{"compound": "Ni2Mg2LiSb2", "space_group": "P-4m2, tetragonal", "method": "r2SCAN", "average volume per atom [Å3/atom]": 16.6}
{"compound": "Sr2BN5", "space_group": "R-3m, rhombohedral", "method": "PBEsol", "average volume per atom [Å3/atom]": 17.8}
{"compound": "WNa3N3", "space_group": "Cc, monoclinic", "method": "r2SCAN", "average volume per atom [Å3/atom]": 15.2, "experiment": "volume = 15.37 Å³/atom (293 K, diffraction)"}
{"compound": "zinc-blende InSb", "space_group": "F-43m", "method": "PBEsol", "average volume per atom [Å3/atom]": 34.6, "experiment": "volume = 33.98 Å³/atom (diffraction)"}
{"compound": "CuPtNa2H6", "space_group": "Fm-3m, cubic", "method": "r2SCAN", "average volume per atom [Å3/atom]": 9.0}
{"compound": "CdK2Te2", "space_group": "Immm, orthorhombic", "method": "r2SCAN+rVV10", "average volume per atom [Å3/atom]": 35.7}
{"compound": "BaNi2Si", "space_group": "P63/mmc", "method": "PBEsol", "average volume per atom [Å3/atom]": 19.2}
{"compound": "Au9Y", "space_group": "P4/m, tetragonal", "method": "r2SCAN", "average volume per atom [Å3/atom]": 18.4}